Calculated properties

Calculations on Ti2PbBaO6 (Fm-3m, no. 225) with DFT (LDA) (remark: without LO-TO splitting) yield a highest Γ-point phonon frequency of 789 cm-1.
With DFT (PBE), we obtain for Ge3Sn (P-4m2, no. 115) ((100) in-plane biaxial strain of +2%, no out-of-plane cell relaxation) a density of states within about 0.2 eV of the Fermi energy of 0.084 states/eV per atom, an energy relative to the unstrained structure of 7.601 meV per atom and a mean in-plane stress σ∥ (positive = tensile) of 2.270 GPa.
With GFN1-xTB (tight binding), we obtain for AlCu7 (P2/m, no. 10) (remark: doubtful: it relaxed to a cell whose proportions differ from the given one's by over 8%) a volume of 14.6 Å3/atom.
Calculations on TiLa2N2S2 (P-6m2, no. 187) with PET-MAD-S 1.6 (machine-learned potential) yield a minimum optical phonon frequency ω_min at the Γ point (imaginary modes negative) of 41.16 cm-1.
With r²SCAN+D3(BJ), we obtain for ZrCl4 (P2/c, no. 13) a volume of 27.3 Å3/atom. In the lab, it shows a volume of 27.82 Å³/atom (diffraction).
Calculations on Zn2SeTe (P3m1, no. 156) (-3.6% [0001] uniaxial strain) with Stillinger-Weber (force field) yield an energy relative to the unstrained structure of 8.899 meV per atom and a stress along the uniaxial loading direction (positive for tension) of -3.077 GPa.
With DFT (PBEsol), we obtain for SnTi2Ba3O9 (Pmm2, no. 25) (remark: doubtful) a hole effective mass (harmonic mean over directions) of 1.167 mₑ.
With LAK, we obtain for WHfSe4 (Pmn21) (remark: doubtful: it includes the strain energy of another functional's geometry) a ΔEf of -0.73 eV per atom.
With PBE+U, we obtain for Co9GdAs2 (I41/amd, no. 141) a volume of 12.7 Å3/atom.
Calculations on Al6P5N (P31m, no. 157) with DFT (PBEsol) yield a minimum optical phonon frequency ω_min at the Γ point (imaginary modes negative) of 108.9 cm-1, an ε∞ (isotropic average) of 8.473 and a n∞ (orientational average) of 2.911.
Calculations on Cr (Im-3m, no. 229) with DFT (PBE) (remark: doubtful) yield a volume of 11.6 Å3/atom. In the lab, it shows a volume of 11.99 Å³/atom (diffraction).
Calculations on WTiC2 (R-3m, no. 166) with DFT (LDA) yield a theoretical band-gap energy of 0.00 eV.
Calculations on In3GaSe4 (P3m1) (-2% biaxial strain in the (0001) plane) with PBE+D3(BJ) yield a minimum optical phonon frequency ω_min at the Γ point (imaginary modes negative) of 18.74 cm-1.
With DFT (r2SCAN), we obtain for NbZrSrLiO6 (F-43m, no. 216) an average electron effective mass of 0.51 mₑ.
Calculations on VTi2HfO8 (Pm, no. 6) (+0.8% [100] uniaxial strain) with r²SCAN+D3(BJ)-ATM yield a maximum local spin moment of 0.784 μB.
With DFT (r2SCAN), we obtain for a sheet of MnPS3 (+1.5% biaxial strain in its plane) a maximum local spin moment of 4.346 μB.
With PET-OMAD-S+D3(BJ) (machine-learned potential), we obtain for S (P3121) (remark: doubtful: it relaxed to a cell whose proportions differ from the given one's by over 8%) a volume of 20.3 Å3/atom. Measurements on S (Fddd) find a volume of 25.52 Å³/atom (diffraction).
Calculations on CrWO6 (P21, no. 4) with DFT (PBE) yield a theoretical band-gap energy of 1.20 eV.
With DFT (PBE), we obtain for Al3In4P3As4 (R3m, no. 160) (ε_biax = -1% in the (0001) plane) (remark: doubtful: the gap is so narrow that the bands may be inverted) a hole effective mass (harmonic mean over directions) of 0.112 mₑ.
With GFN1-xTB (tight binding), we obtain for TiMoS4 (P-6m2) (remark: doubtful: it relaxed to a cell whose proportions differ from the given one's by over 8%) a volume of 17.6 Å3/atom.
With PET-OMAD-S (machine-learned potential), we obtain for TiZrPb2O6 (I4mm, no. 107) (ε_biax = -1% in the (100) plane) a volume of 13.2 Å3/atom.
Calculations on Bi2Au3Ag3 (Pm, no. 6) (at a pressure of 1.5 GPa) with revTPSS yield a density of states within about 0.2 eV of the Fermi energy of 0.345 states/eV per atom.
Calculations on BiLiSe3 (R-3c, no. 167) with DFT (PBEsol) (remark: without LO-TO splitting) yield a highest Γ-point phonon frequency of 392 cm-1.
Calculations on Mn2Cu2OF6 (Fd-3m, no. 227) with PBE+U yield an a-axis lattice constant of 10.33 Å.
With GFN1-xTB (tight binding), we obtain for SnSiGe2 (P-4m2, no. 115) (-3% strain along [100], no Poisson relaxation) an energy relative to the unstrained structure of 8.252 meV per atom and a stress along the uniaxial loading direction (positive for tension) of -3.548 GPa.
Calculations on LiNaSO (P3m1, no. 156) (at a pressure of 10 GPa) with DFT (PBE) yield a relative volume variation of -19.99 %.
Calculations on a two-dimensional structure of MoWS4 with HSE06@PBE yield an electron affinity of 3.60 eV.
Calculations on orthorhombic VCrO4 (-1.5% strain along [001], no Poisson relaxation) with DFT (PBE) yield a mean nearest-neighbour (NN) spacing of 1.763 Å, a shortest O nearest-neighbour distance of 1.668 Å and a d_max from O to its first coordination shell of 2.000 Å.
With DFT (PBE), we obtain for BaSi6N8 (Imm2) (+0.5% biaxial strain in the (100) plane) a hole effective mass (harmonic mean over directions) of 1.704 mₑ, an energy relative to the unstrained structure of 0.618 meV per atom and a mean in-plane stress σ∥ (positive = tensile) of 1.749 GPa.
Calculations on TiZrO4 (Cmmm, no. 65) (shear strain of +4.5% between the [100] and [010] directions) with B3LYP yield a theoretical band-gap energy of 3.91 eV. Experimentally, unstrained TiZrO4 (alloy, Pbcn) has a band gap of 3.65 eV (diffuse reflectance at room temperature).
Calculations on SnSc2BaO6 (P4/mmm, no. 123) with MACE-MPA-0 (machine-learned potential) (remark: without LO-TO splitting) yield a highest Γ-point phonon frequency of 667 cm-1.
Calculations on Cs3BrI2 (I4/mmm, no. 139) with SevenNet-l3i5 (machine-learned potential) yield a volume of 57.4 Å3/atom.